Simulation summary

rhombohedral La2NiZnS6 (space group R-3) by PBE → cell volume per atom 20.0 Å³/atom
tetragonal La2ScAlO6 (space group P4/mbm) by SevenNet-l3i5 (machine-learned potential) → cell volume per atom 12.3 Å³/atom
cubic LaIr2 (space group Fd-3m) by PET-OMAD-S (machine-learned potential) → cell volume per atom 18.7 Å³/atom; vs observed: volume = 18.92 Å³/atom (diffraction)
monoclinic Sc4Ir7Co (space group C2/m), uniaxial strain ε = +1.6% along [001] by PBEsol → cell volume per atom 16.0 Å³/atom
hexagonal MoRu (space group P-6m2) by PET-OMat-S (machine-learned potential) → cell volume per atom 14.7 Å³/atom
BaS2 (space group I4/mmm) by r2SCAN+D3(BJ) → cell volume per atom 28.0 Å³/atom; vs observed: BaS2 (C2/c): volume = 29.04 Å³/atom (diffraction)
3C-gallium phosphide by PBE+D3(BJ) → cell volume per atom 20.2 Å³/atom; vs observed: volume = 20.24 Å³/atom (diffraction)
monoclinic VSn3S8 (space group P2/m), uniaxial strain ε = -1.5% along [100] by PBE+D3(BJ) → cell volume per atom 21.0 Å³/atom
tetragonal Sc2InAlN4 (space group P4/mmm), uniaxial strain ε = -1% along [001] by PET-OMAD-S (machine-learned potential) → cell volume per atom 10.9 Å³/atom
chalcopyrite cadmium germanium arsenide by SevenNet-l3i5+D3(BJ) (machine-learned potential) → cell volume per atom 25.3 Å³/atom
monoclinic ordered TiGe0.5Si1.5 (space group P2/c), biaxial ε∥ = +3%, (001) plane by PBEsol → cell volume per atom 15.0 Å³/atom
triclinic Mg3SnGe2Si2N8 (space group P1) by PBEsol → cell volume per atom 11.9 Å³/atom
trigonal ordered Sn0.125Ge0.875 (space group P3m1), biaxial ε∥ = +1.5%, (0001) plane by PBEsol → cell volume per atom 24.8 Å³/atom
γ-Fe2SiO4 (space group Fd-3m), -3% biaxial strain in the (001) plane by PBE → cell volume per atom 9.7 Å³/atom; vs observed: unstrained Fe2SiO4 (Fd-3m): volume = 9.98 Å³/atom (296 K, diffraction)
monoclinic TlTi5Se8 (space group C2/m), at 3 gigapascals by PBE → cell volume per atom 20.5 Å³/atom; vs observed: TlTi5Se8 (C2/m) at ambient pressure: volume = 21.22 Å³/atom (diffraction)
hexagonal HfVN2 (space group P-6m2) by PET-OMat-S (machine-learned potential) → cell volume per atom 12.2 Å³/atom
2H-tungsten disulfide by vdW-DF-cx → cell volume per atom 17.6 Å³/atom; vs observed: volume = 17.68 Å³/atom (diffraction)
monoclinic NbWS4 (space group Cm), biaxial ε∥ = -2.4%, (100) plane by GFN1-xTB (tight binding) → cell volume per atom 15.6 Å³/atom
PbSc2B2Se7 (space group R32) by PBE → cell volume per atom 34.6 Å³/atom
rhombohedral Cd4ZnSe4Te (space group R3m), uniaxial strain ε = -2% along [0001] by MACE-MPA-0+D3(BJ) (machine-learned potential) → cell volume per atom 28.6 Å³/atom
tetragonal ordered Mg0.5Cd0.5Te (space group I-42d) by LDA → cell volume per atom 32.4 Å³/atom
trigonal In4GaAlN6 (space group P3m1) by r2SCAN → cell volume per atom 14.0 Å³/atom
tetragonal SiZrO4 (space group P-4m2), at 3 gigapascals by PBEsol → cell volume per atom 9.8 Å³/atom; vs observed: SiZrO4 (I41/amd) at ambient pressure: volume = 10.86 Å³/atom (diffraction)
NaAu2 (space group Fd-3m), at 10 GPa by PET-MAD-S 1.6 (machine-learned potential) → cell volume per atom 18.3 Å³/atom; vs observed: NaAu2 (Fd-3m) at ambient pressure: volume = 20.16 Å³/atom (diffraction)
orthorhombic TaW (space group Cmmm), biaxial ε∥ = +1.2%, (001) plane by rev-vdW-DF2 → cell volume per atom 17.0 Å³/atom
t-platinum dibismuthide by PBE → cell volume per atom 27.2 Å³/atom; vs observed: PtBi2 (Pa-3): volume = 25.08 Å³/atom (diffraction)
Ga3PAs2 (space group P3m1) by LDA → cell volume per atom 21.3 Å³/atom
monoclinic Nb2W5 (space group C2/m), biaxial ε∥ = -0.5%, (010) plane by MACE-MPA-0 (machine-learned potential) → cell volume per atom 16.5 Å³/atom
orthorhombic InBAsSb (space group Pmm2) by r2SCAN → cell volume per atom 23.1 Å³/atom
monoclinic titanium orthosilicate (space group C2) by MACE-MPA-0 (machine-learned potential) → cell volume per atom 18.3 Å³/atom
tetragonal hydrogen chloride (space group I4mm), at 4 gigapascals by rev-vdW-DF2 → cell volume per atom 14.7 Å³/atom; vs observed: HCl (Cmc21) at ambient pressure: volume = 19.77 Å³/atom (diffraction)
CuPt-ordered In0.5Ga0.5P by PBEsol → cell volume per atom 22.7 Å³/atom